formula	symmetry	system	lab value	functional	remark	result
MnIrCoAl	P4/nmm	+1.6% uniaxial strain along [001]	-	PBEsol	doubtful	magnetocrystalline anisotropy energy (positive for an easy axis) 0.352 meV/atom; K_MCA (> 0 for an easy axis) 4.498 MJ/m³
CrRu2Ni9	P4/mmm	-	-	HSE06	-	electronic density of states near the Fermi level (within about 0.4 eV) 0.190 states/eV per atom; spin polarisation in the vicinity of the Fermi level 31.31 %; highest spin moment of any atom 3.367 μB
GdTaO4	P2/c	-	-	SCAN+rVV10	-	highest spin moment of any atom 6.830 μB
H3CdSBr3	P1	constrained to the H3CdSI3 lattice	-	r2SCAN+D3(BJ)	-	me* 0.40 m_0
Ga2ZnAg2S5	Cm	under biaxial strain of -1.5% in the (001) plane, other dimensions fixed	-	r2SCAN	doubtful	total energy per atom referenced to zero strain 4.984 meV/atom
GaCo9Sc2	P4/mmm	-	-	PBEsol	-	crystal density 8.046 g/cc; mean distance to the closest neighbouring atom 2.516 Å; lattice parameter a 3.660 Å; length of lattice vector c 10.63 Å; mean distance d_avg of the 12 nearest atoms from the Co site 2.562 Å
Mg2BaSi2O7	C2/c	ε_biax = +3% in the (001) plane	-	PET-MAD-S 1.6 (machine-learned potential)	-	total energy per atom referenced to zero strain 5.796 meV/atom; average in-plane normal stress (+ tensile, − compressive) 2.005 GPa
AlVCo	I4mm	constrained to the CoFeAl lattice	-	LDA	-	computed band-gap energy 0.0 eV
Ba4PtSeI2	P2/m	-	-	r2SCAN	-	heat of formation -1.7 eV/atom
MnLaP2	R-3m	-	-	PBEsol	-	volume 18 Å³ per atom
HfWV2Si4	Pmm2	-	-	PBEsol	-	lowest zone-center optical phonon frequency (negative if imaginary) 85.81 cm-1
Ni4CuCo3	P4/mmm	-	-	PBEsol	-	electronic density of states near the Fermi level (within about 0.2 eV) 0.993 states/eV per atom; spin polarisation in the vicinity of the Fermi level -68.24 %; highest spin moment of any atom 1.682 μB
C22H32S4	P-1	-	-	r2SCAN+D3(BJ)	-	bulk modulus K 12 GPa
CuAu-ordered InCuS2	-	under uniaxial strain of +0.5% in the [110] direction	unstrained InCuS2 (I-42d): volume = 21.20 Å³/atom (diffraction)	PET-OMat-S (machine-learned potential)	-	volume 22 Å³ per atom
cubic Laves phase Al2Er	-	ε_biax = +2.4% in the (001) plane	unstrained Al2Er (Fd-3m): saturation moment per atom = 2.35 μB	PBEsol	doubtful: the run may have ended in a false, metastable or unconverged electronic or spin state	net spin moment 0.8 Bohr magnetons per atom
GaIn2P2As	Immm	-	-	r2SCAN	-	heat of formation -0.1 eV/atom
alpha-Mg2C3	-	ε_biax = +2% in the (001) plane	-	r2SCAN	doubtful	hole conductivity effective mass (directional harmonic mean) 1.218 m_0
VFe2Al	Fm-3m	+0.5% biaxial strain in the (001) plane	-	PBEsol	-	lowest zone-center optical phonon frequency (negative if imaginary) 231.0 cm-1
Au2Pd6Re	C2/m	-	-	MACE-MPA-0 (machine-learned potential)	-	polycrystalline shear modulus in the Voigt-Reuss-Hill approximation 61.49 GPa; VRH-averaged elastic modulus E 165.3 GPa; Poisson's ratio (Hill) 0.344; polycrystalline longitudinal elastic wave velocity vl 4.262 km/s; polycrystalline transverse sound velocity 2.079 km/s; ΘD (elastic) 277.1 K
ZnMg3S4	P-43m	-	-	r2SCAN	-	computed band-gap energy 3.6 eV
TaMo2WSe8	P3m1	-	-	rVV10	-	lowest zone-center optical phonon frequency (negative if imaginary) 14.51 cm-1
In2Eu	Imma	-	-	PBEsol	doubtful	electronic density of states near the Fermi level (within about 0.4 eV) 2.120 states/eV per atom
Sn4SSe2Te	P4/mmm	-	-	PET-MAD-S 1.6 (machine-learned potential)	-	lowest zone-center optical phonon frequency (negative if imaginary) -111.5 cm-1
SrGaSiH	P3m1	-1.2% biaxial strain in the (10-10) plane	-	r2SCAN	-	computed min. direct gap 1.394 eV